Simulation summary

[r²SCAN] ordered Y2In1.5Ga0.5Se (space group #6), +2.4% axial strain along [010] at fixed cross-section (remark: without LO-TO splitting): top zone-centre optical mode = 217 cm^-1
[vdW-DF3-opt1] wurtzite-derived Zn2PN3: formation energy per atom = -0.54 eV atom⁻¹
[mBJ] PbSb2O6-type CaSb2O6 (space group #162), -4.5% biaxial strain in (0001), no Poisson relaxation (remark: doubtful): reciprocal of the direction-averaged inverse hole effective mass = 4.481 m_e
[vdW-DF3-opt2] TlHF2 (space group #166) (remark: without LO-TO splitting): top zone-centre optical mode = 1533 cm^-1
[HSE] KNaTe (space group P-62m): formation energy per atom = -1.11 eV atom⁻¹
[GGA-PBEsol] CdPb3Ga4O10 (space group #1): frequency of the lowest Γ-point optical mode (negative values denote imaginary frequencies) = 40.13 cm^-1, mean high-frequency relative permittivity = 5.053, zero-frequency electronic refractive index (directional average) = 2.248
[HSE] Nb (space group #70): volume = 18.2 Å3/atom; vs experimental value: Nb (Im-3m): volume = 18.56 Å³/atom (diffraction)
[optB88-vdW] HfZr3Sb2 (space group P1): calculated band gap = 0.00 eV
[GGA-PBEsol] ordered Ba0.5Ca0.5Ag2S2 (space group #12) (remark: doubtful): low-frequency dielectric constant = 18.7
[PET-OMat-S (machine-learned potential)] Co4PdPt3 (space group #139) (remark: without LO-TO splitting): top zone-centre optical mode = 238 cm^-1
[r²SCAN] Al2AsBi (space group #160), using the Al2AsSb cell parameters: average nearest-neighbor distance = 2.520 angstrom, ⟨dNN⟩ (Bi site, 4-fold coordination) = 2.646 angstrom
[HSE] Ti2CuAl3 (space group #65) (remark: without LO-TO splitting): top zone-centre optical mode = 360 cm^-1
[SevenNet-l3i5 (machine-learned potential)] ordered Ga0.5Al0.5N (space group #8), +1.5% axial strain in the [100] direction: volume = 11.2 Å3/atom
[DFT-LDA] Ti3Bi (space group P63/mmc) (remark: doubtful: it includes the strain energy of another functional's geometry): formation energy per atom = -0.17 eV atom⁻¹
[SOGGA11-X] TaSe2H (space group #160): calculated band gap = 3.90 eV
[GGA-PBEsol] Pb4PBiO (space group #107) (remark: without LO-TO splitting): top zone-centre optical mode = 301 cm^-1